Simulation summary

Experiment gives CaFeO3 (Pnma) an ordered moment of 3.5 μB (for Fe, the larger of two Fe moments, in a spiral model, at 15 K, by neutron diffraction, on a powder). CaFeO3 (Im-3) was studied in r2SCAN (remark: the magnetic order is undecided), where its largest atomic moment equals 3.09 μB, its magnetisation equals 0.84 T, its size of the spin polarisation at Fermi level equals 7 % and its lead of parallel spins over the best other order equals 1 meV per magnetic atom. Within r²SCAN+U, MgV3O6 (P1) is found to have a largest atomic moment of 1.48 μB, a magnetisation of 0.58 T and a lead of parallel spins over the best other order of 15 meV per magnetic atom. Within r2SCAN, Fe6BeB2 (I4/mcm) is found to have a largest atomic moment of 2.58 μB, a magnetisation of 1.98 T, a size of the spin polarisation at Fermi level of 49 % and a lead of parallel spins over the best other order of 168.6 meV per magnetic atom. Within r²SCAN+U, Li3Ni4F18 (R3) (remark: the magnetic order is undecided) is found to have a largest atomic moment of 2.20 μB, a magnetisation of 0.13 T and a lead of parallel spins over the best other order of 0.0 meV per magnetic atom. Within r²SCAN+rVV10, Cr1 Mn1 S2 (C2/m, monoclinic) is found to have a largest atomic moment of 4.24 μB, a magnetisation of 0.00 T and a lead of parallel spins over the best other order of -171 meV per magnetic atom. Within r²SCAN+U+rVV10, MnPdCl6 (R-3) is found to have a largest atomic moment of 4.38 μB, a magnetisation of 0.00 T and a lead of parallel spins over the best other order of -15 meV per magnetic atom. Li₂MnSiO₄ (lithium manganese orthosilicate) (I-42m, tetragonal) was studied in r²SCAN+U, where its largest atomic moment equals 4.09 μB, its magnetisation equals 0.00 T and its lead of parallel spins over the best other order equals -5 meV per magnetic atom. K3IrO2 (P42/mnm) was studied in r2SCAN, where its largest atomic moment equals 0.85 μB, its magnetisation equals 0.17 T and its lead of parallel spins over the best other order equals 1 meV per magnetic atom. Measurements on FeS (hexagonal) find an ordered moment of 4 μB (for Fe, neutron diffraction). FeS (ferrous sulfide) (R32, rhombohedral) was studied in r2SCAN, where its largest atomic moment equals 3.18 μB, its magnetisation equals 0.00 T and its lead of parallel spins over the best other order equals -275 meV per magnetic atom. KNiBrCl2 (P4/mmm) was studied in r²SCAN+U+rVV10, where its largest atomic moment equals 1.61 μB, its magnetisation equals 0.00 T and its lead of parallel spins over the best other order equals -154 meV per magnetic atom. UBN (Cmcm) was studied in PBE, where its largest atomic moment equals 0.95 μB, its magnetisation equals 0.00 T, its size of the spin polarisation at Fermi level equals 0.0 % and its lead of parallel spins over the best other order equals -9 meV per magnetic atom. Mn3 Pb2 (Ibam, orthorhombic) was studied in r2SCAN (remark: the magnetic order is undecided), where its largest atomic moment equals 4.08 μB, its magnetisation equals 0.00 T, its size of the spin polarisation at Fermi level equals 0.0 % and its lead of parallel spins over the best other order equals -73 meV per magnetic atom.